{"formula": "Ca4PNBr2", "sg": "P2/m, #10", "xc": "r²SCAN+SOC", "E_f [eV per atom]": -1.70}
{"formula": "BaMg2Ag3", "sg": "P6/mmm, #191", "xc": "HSE06 hybrid DFT", "volume [A^3/atom]": 24.7}
{"formula": "Ti3RhCo2", "sg": "P4/mmm, #123", "xc": "r2SCAN meta-GGA", "remark": "doubtful", "largest single-site spin moment (m_max) [Bohr magnetons]": 1.482}
{"formula": "Re2SSeTe2", "sg": "R3m, #160", "xc": "TASK", "magnetic moment [μ_B/atom]": 0.33}
{"formula": "InAlN2", "sg": "R3m, #160", "case": "(10-10)-plane biaxial strain: +0.8%", "xc": "GW (G0W0@HSE06)", "theoretical minimum direct band gap [eV]": 2.159, "experimental value": "Al0.5In0.5N (alloy, wurtzite, P63mc): optical gap = 2.56 eV (film, sputtered on sapphire, degenerate n-type 10^20-10^21 cm-3, Burstein-Moss shifted)"}
{"formula": "Ga2Al2PBi3", "sg": "P3m1, #156", "xc": "DFT (PBEsol)", "remark": "without LO-TO splitting", "top zone-centre optical mode [1/cm]": 394}
{"formula": "TaNb2", "sg": "Fd-3m", "xc": "r2SCAN meta-GGA", "remark": "doubtful", "theoretical density [g/cc]": 10.97}
{"formula": "SnGe5Si2", "sg": "Cmm2, #35", "xc": "r2SCAN meta-GGA", "cell length a [Å]": 8.091, "cell length b [Å]": 8.110, "c lattice constant [Å]": 5.728, "theoretical density [g/cc]": 4.754, "mean nearest-neighbour (NN) spacing [Å]": 2.458, "shortest bond length from Ge to its first coordination sphere [Å]": 2.434}
{"formula": "AuGaSe2", "sg": "P-4m2, #115", "case": "in the unit cell of AgGaSe2", "xc": "r2SCAN meta-GGA", "remark": "without LO-TO splitting", "top zone-centre optical mode [1/cm]": 254}
{"formula": "Sr2FeAgO6", "sg": "R-3, #148", "xc": "AM05", "volume [A^3/atom]": 12.1}
{"formula": "Ta5Co", "sg": "C2/m, #12", "xc": "DFT (PBEsol)", "volume [A^3/atom]": 16.4}
{"formula": "Sr2MnO4", "sg": "I4/mmm", "case": "+1.2% biaxial strain in the (100) plane", "xc": "HSE06 hybrid DFT", "remark": "not the ground state", "volume [A^3/atom]": 13.0, "experimental value": "unstrained Sr2MnO4 (I4/mmm): volume = 12.80 Å³/atom (diffraction)"}
{"formula": "LaCu2P2", "sg": "I4/mmm, #139", "xc": "HSE06 hybrid DFT", "theoretical energy gap [eV]": 0.00}
{"formula": "Pt6SiGe3", "sg": "C2/m, #12", "case": "uniaxially strained by +0.8% along [100]", "xc": "PET-OMAD-S (machine-learned potential)", "energy difference ΔE with respect to the unstrained lattice [meV per atom]": 0.385, "σ_uniaxial (tensile > 0) [GPa]": 0.990}
{"formula": "CoCuTi2", "sg": "Imm2, #44", "case": "in the unit cell of CoCuAl2", "xc": "r2SCAN meta-GGA", "remark": "without LO-TO splitting", "top zone-centre optical mode [1/cm]": 362}
{"formula": "Ta2AuAl", "sg": "I4/mmm, #139", "xc": "SevenNet-l3i5 (machine-learned potential)", "C44 [GPa]": 67.35, "VRH Poisson's ratio": 0.406}